TASK predicts that GaNi2Pt (I-4m2) has a mean density of states in a window of roughly ±0.2 eV centred on E_F of 1.186 states/eV per atom and a mean Fermi velocity ⟨v_F⟩ of 2.334 10⁵ m/s.
GGA-PBEsol predicts that VFe2Pd6 (Fmmm) (remark: doubtful) has a formation enthalpy of -0.18 eV atom⁻¹.
optB88-vdW predicts that the (110) facet of GaMoO4 (I41md) (9.2 Å thin film) has a net magnetization of 0.14 Bohr magnetons per atom.
r²SCAN predicts that the (010) facet of SZr3 (Cmcm) (5.0 Å thin film) has a mean density of states in a window of roughly ±0.2 eV centred on E_F of 1.210 states/eV per atom.
HSE06+D3(BJ) predicts that TiTe2 (P63mc) has a theoretical VBM–CBM gap of 0.00 eV. When TiTe2 (P-3m1) is measured, the band gap is 0 eV (metallic, no gap).
r2SCAN+SOC gives Ca4Ag16BiSb3 (P-43m) (remark: doubtful: it includes the strain energy of another functional's geometry) a mixing energy relative to CaAg4Bi and CaAg4Sb in the F-43m structure of -1.192 meV atom⁻¹.
SG4 gives the (001) facet of AgAu8Pd2 (C2/m) (12.3 Å thin film) a mean density of states in a window of roughly ±0.2 eV centred on E_F of 0.351 states/eV per atom.
HSE predicts that the (11-20) facet of ordered Mg0.2Cd0.2Hg0.6S (R3m) (6.2 Å thin film) has a surface energy σ of 0.35 J/m2.
SOGGA predicts that a substitutional Ti impurity at the Sn site (Ti(Sn)) in copper zinc tin sulphide (I-4) (1 of 5 replaced) has a theoretical largest energy gap near the Fermi level of 0.542 eV and a theoretical E_LUMO − E_HOMO of 0.542 eV.
optPBE-vdW predicts that a sheet of Cu2MoSe4 (I-42m) (3 layers) has a theoretical minimum vertical band gap of 1.249 eV.
GGA-PBEsol gives a neutral Al vacancy (site 1 of 8) in Al8PAs5Sb2 (Cm) (32-atom cell) (remark: doubtful) a net magnetic moment of the simulation cell (spin only) of 0.255 Bohr magnetons and a largest atomic spin magnetic moment of 0.029 Bohr magnetons.
GGA-PBEsol gives the (001) surface of LaPd4Sn2 (P42/mnm) (10.6 Å film) a mean density of states in a window of roughly ±0.2 eV centred on E_F of 0.743 states/eV per atom.